formula, symmetry, system, theory, remark, computed electronic band gap [eV], experimental value
Hf2Si, -, "(10-10) film, about 12 Å thick, with Ti for the outermost Hf", DFT (PBEsol), -, 0.00, -
Sn2Te5, #12, "(010) face, slab thickness = 8.6 Å", DFT (PBEsol), doubtful: the gap is so narrow that the bands may be crossed or inverted, 0.07, -
Ca2LaBiO6, #148, "(11-20) face, slab thickness = 9.0 Å", hybrid DFT (HSE06), -, 3.11, -
Pd3Al, #127, -, DFT (r2SCAN), -, 0.00, -
BaAgSb, -, "(100) surface slab, ca. 7 Å thick, in the ordered crystal's own setting, outermost Ag sites occupied by Li", hybrid DFT (HSE06), -, 0.00, -
Co4Ni, #71, -, DFT-LDA, -, 0.00, -
Sr2Zn3O5, -, "(010) surface slab, around 8 Å in thickness, indices relative to the ordered structure's axes", sX-LDA, -, 2.90, -
YScCu, #129, "(100) face, slab thickness = 11.1 Å", r2SCAN+SOC, -, 0.00, -
In2GaP2Sb, #8, "(010) face, slab thickness = 4.2 Å", HSE12s, -, 2.19, -
Sr2TeH2, #139, "(100) face, slab thickness = 12.3 Å", hybrid DFT (HSE06), -, 0.82, -
CaYAgAl, F-43m, -, hybrid DFT (HSE06), -, 0.00, -
Ta4Mo3, #12, "(100) face, slab thickness = 15.2 Å", WC, -, 0.00, -
SrPdIn, P-62m, "(10-10) surface, 13.0 Å film", r2SCAN+D3(BJ)-ATM, -, 0.00, -
HfTi3C2N2, #160, -, hybrid DFT (HSE06), -, 0.00, -
ZrCoPt2, -, "(100) surface slab, approximately 8 Å in thickness, {110}-oriented with respect to the parent tetragonal axes", DFT-LDA, -, 0.00, -
AuCu2SiS4, #121, "(100) face, slab thickness = 5.4 Å", DFT (PBEsol), -, 0.00, -
Pt2Pd, #139, "(110) face, slab thickness = 5.9 Å", DFT (PBEsol), -, 0.00, -
Ti2Sn, #139, "(001) face, slab thickness = 13.5 Å", hybrid DFT (HSE06), -, 0.00, -
Au6Ag5Cu, #71, "(001) face, slab thickness = 6.1 Å", HSE12s, -, 0.00, -
GaAlSb2, Pmn21, -, evGW0@r2SCAN, -, 1.19, -
Ir3Ni3GeSi5, Pmm2, -, DFT (r2SCAN), -, 0.00, -
La2Sb, #129, "(100) face, slab thickness = 9.2 Å", v2-sregTM, -, 0.00, "bulk La2Sb (I4/mmm): band gap = 0 eV (a metal, no gap)"
KCoCl3, -, "(10-10) surface slab, ca. 12 Å thick, in the ordered crystal's own setting, outermost K sites occupied by Cs", DFT (PBEsol), -, 0.00, -
TiAlN, #119, "(100) face, slab thickness = 4.2 Å", DFT (PBEsol), -, 0.00, -